rVV10 gives laitakarite (Bi₄Se₂S) (at 1.5 gigapascals) a V/N of 30 Å^3/atom.
r2SCAN predicts that In4BNP4 (R3m) has a V/N of 21 Å^3/atom.
SOGGA gives cubic double perovskite strontium aluminum niobate a V/N of 12 Å^3/atom.
PET-OMAD-S (machine-learned potential) gives GaInTe (#156) (uniaxially strained by -1% along [0001]) a V/N of 26 Å^3/atom.
PBEsol predicts that Zn₃Sc (#194) has a V/N of 16 Å^3/atom.
r2SCAN predicts that CoCu2 (P-62m) has a V/N of 11 Å^3/atom.
MACE-MPA-0 (machine-learned potential) gives KLaTi2O6 (C2/m) (+1% uniaxial strain along [010]) a V/N of 17 Å^3/atom.
r2SCAN+SOC predicts that Ca2Au (Cmce) has a V/N of 34 Å^3/atom.
r2SCAN predicts that Cd₃STe₂ (#44) has a V/N of 32 Å^3/atom.
r2SCAN gives AlBN₂ (#160) (uniaxially strained by -1.5% along [0001]) a V/N of 8 Å^3/atom.
PBEsol predicts that ZnHg₂PbS₄ (#160) has a V/N of 26 Å^3/atom.
r2SCAN predicts that copper aluminum oxide (#122) has a V/N of 11 Å^3/atom. In the lab, CuAlO2 (R-3m) shows a volume of 10.04 Å³/atom (diffraction).
PBEsol predicts that SnPtLa (#187) has a V/N of 24 Å^3/atom. When SnPtLa (Pnma) is measured, the volume is 23.63 Å³/atom (diffraction).
r2SCAN predicts that Ga₄Al₂InP₄Sb₃ (#8) has a V/N of 24 Å^3/atom.
r2SCAN gives CdPbSnSe2Te (Imm2) a V/N of 28 Å^3/atom.
r2SCAN+rVV10 gives CoRuMo₆ (#200) a V/N of 15 Å^3/atom.
optPBE-vdW gives KLa2FeO6 (R-3) a V/N of 15 Å^3/atom.
PBEsol gives spinel zinc gallate (#227) (uniaxially strained by -1.5% along [111]) a V/N of 10 Å^3/atom.
optPBE-vdW predicts that WNb (#227) has a V/N of 17 Å^3/atom.
r2SCAN+rVV10 predicts that sodium ozonide (#4) has a V/N of 13 Å^3/atom. Experiment gives NaO3 (Imm2) a volume of 13.33 Å³/atom (diffraction).
r2SCAN-L predicts that Pd₃Ir (#221) has a V/N of 15 Å^3/atom.
HSE06 predicts that GaAu₂Y₂ (#65) has a V/N of 22 Å^3/atom.
PET-OMAD-S (machine-learned potential) gives SnIn₂Se₄ (#12) a V/N of 27 Å^3/atom.
HSE06 gives SrHfPtAs2 (I-4m2) a V/N of 23 Å^3/atom.